Computed values

1. La₄Sc₄BO₁₁ [#12]: DFT (r2SCAN) V/N 14.0 Å^3/atom
2. TlCdHfF₇ [#63]: DFT (r2SCAN) V/N 16.0 Å^3/atom
3. Ti₃InO [#63]: r2SCAN+rVV10 V/N 14.7 Å^3/atom
4. Al₂Se₃ [#9]: DFT (r2SCAN) V/N 25.3 Å^3/atom [measured: volume = 24.63 Å³/atom (diffraction)]